HfWAlC in P-6m2 by r2SCAN (remark: doubtful: the k-mesh, or the interpolation on it, may be too coarse) -> λ 0.869
antifluorite magnesium germanide in Fm-3m by HSE06 -> theoretical energy band gap 0.52 eV [experimental value: band gap = 0.57 eV (optical indirect gap)]
CdTe (cadmium telluride) by HSE06 -> theoretical smallest valence-to-conduction band gap at the same k-point 1.603 eV [experimental value: band gap = 1.44 eV (cubic, direct)]
β-cristobalite-type germanium oxide in I-42d by PET-MAD-S 1.6 (machine-learned potential) -> average lattice thermal conductivity at 300 K 14.65 W/m·K, lattice thermal conductivity perpendicular to the c axis at 300 K 16.34 W/m·K, lattice contribution to the c-axis thermal conductivity at 300 K 11.28 W/m·K, orientation-averaged phonon thermal conductivity at 300 K for isotopically pure material 14.92 W/m·K [experimental value: GeO2 (P42/mnm): thermal conductivity = 52.9 W/(m K) (film, 1100 nm, along c, 300 K, time-domain thermoreflectance)]
rock-salt strontium sulphide, at a pressure of 8 GPa by LDA -> theoretical smallest valence-to-conduction band gap at the same k-point 2.332 eV [experimental value: SrS (NaCl type, Fm-3m) at ambient pressure: smallest direct gap = 4.83 eV (single crystal, 2 K, direct gap at X point)]
SnSiO4 in Cmmm by MACE-MPA-0 (machine-learned potential) -> average volume per atom 10.2 A^3/atom
Zr3Hf in Pm-3m by PBEsol -> N(E) within ~0.2 eV of E_F 1.401 states/eV per atom, mean carrier speed at the Fermi energy 4.628 10⁵ m/s, unscreened plasma energy averaged over polarisation directions 6.496 eV, direction-averaged ρλ 6.028 10⁻¹⁶ Ω m²
L21 MgNi2Sn by SCAN -> formation energy per atom -0.29 eV/atom
bct tin in I4/mmm by PET-OMat-S (machine-learned potential) -> C11 52.20 GPa, C12 57.70 GPa, C13 34.93 GPa, C33 57.16 GPa, C44 6.18 GPa
CuAg3I4 in P-43m by PBEsol (remark: doubtful) -> average ε_∞ 5.924, n_∞ (orientational average) 2.434
half-Heusler zirconium nickel tin in F-43m by PET-OMAD-S (machine-learned potential) -> Hill-averaged Poisson ratio 0.266, speed of sound (longitudinal, polycrystalline) 5.225 km s⁻¹, S-wave velocity of the polycrystalline material 2.950 km s⁻¹, elastic Debye temperature θ_D 368.6 K [experimental value: Poisson's ratio = 0.262 (half-Heusler, polycrystal, RUS), Debye temperature = 398 K (from elastic constants, speeds of sound)]
Si (silicon), at a pressure of 2 GPa by GW (G0W0@PBE) -> theoretical energy band gap 1.03 eV [experimental value: Si (crystalline, Fd-3m) at ambient pressure: band gap = 1.1 eV]
ZnO (zinc(II) oxide) by HSE06 -> theoretical smallest valence-to-conduction band gap at the same k-point 2.498 eV [experimental value: band gap = 3.3 eV (298 K)]
AlIn2P2As in I-4m2 by PBEsol -> electron band mass 0.08 mₑ
NaCl-type strontium telluride, biaxially strained by -1.2% in the (110) plane by SevenNet-0 (machine-learned potential) -> E(ε) − E(0) 1.738 meV per atom, ⟨σ_∥⟩ (tension positive) -0.620 GPa
RuAl in P213 by PBEsol -> average volume per atom 13.7 A^3/atom [experimental value: RuAl (Pm-3m): volume = 13.39 Å³/atom (diffraction)]
rock-salt rubidium bromide, at a pressure of 4.5 GPa by HSE06@PBE -> theoretical energy band gap 6.03 eV [experimental value: RbBr (Fm-3m) at ambient pressure: band gap = 7.2 eV]
InP (indium(III) phosphide), biaxially strained by -1.5% in the (001) plane by PBEsol -> density ρ 4.827 g/cc, mean distance to the closest neighbouring atom 2.536 Å, shortest In–X distance (X in the first shell) 2.536 Å, longest In bond length in the first coordination shell 2.536 Å, strain component in the direction normal to (001) 1.651 % [experimental value: unstrained InP (F-43m): density = 4.79 g/cm³ (theoretical density)]
TiWC in P3m1 by r2SCAN -> K_0 258 GPa
A15 Nb3Sb by r2SCAN (remark: doubtful) -> λ 0.371, electronic mean free path at T = 300 K 5.271 nm [experimental value: electron–phonon coupling constant = 0.3 (polycrystal, by McMillan's formula, McMillan equation)]
β-potassium bismuth sulfide by LDA -> electron band mass 0.23 mₑ
CuAu-ordered GaAlAs2, -0.8% uniaxial deformation along [001] by PBE (remark: doubtful) -> electron band mass 0.08 mₑ
TiO2 (titania) in Pnma by HSE03 -> theoretical energy band gap 4.40 eV [experimental value: TiO2 (anatase, I41/amd): band gap = 3.2 eV]
BN (boron nitride) in F-43m, -1.2% uniaxial deformation along [110] by PET-OMat-S (machine-learned potential) -> average lattice thermal conductivity at 300 K 799.9 W/m·K, orientation-averaged phonon thermal conductivity at 300 K for isotopically pure material 1654 W/m·K [experimental value: unstrained BN (cubic, F-43m): thermal conductivity = 600 W/(m K) (300 K)]